Computed values

At the rev-vdW-DF2 level, ordered Ge0.5Si0.5C (P-6m2, no. 187) shows a lowest Γ-point phonon frequency excluding acoustic modes (imaginary reported as negative) of 46.45 cm⁻¹, a mean phonon thermal conductivity κ_ph at a temperature of 300 K of 49.97 W m-1 K-1, a κ_ph(300 K) perpendicular to the c axis of 73.87 W m-1 K-1, a κ_L,c(300 K) of 2.158 W m-1 K-1 and a mean phonon thermal conductivity κ_ph at room temperature, excluding phonon-isotope scattering of 52.55 W m-1 K-1.
In the lab, unstrained SnTe (rock salt, Fm-3m) shows a band gap of 0.18 eV. According to HISS+SOC, tin telluride (SnTe) (Pnma, no. 62) ((100) plane strained biaxially by -3%) has a theoretical energy gap of 0.00 eV.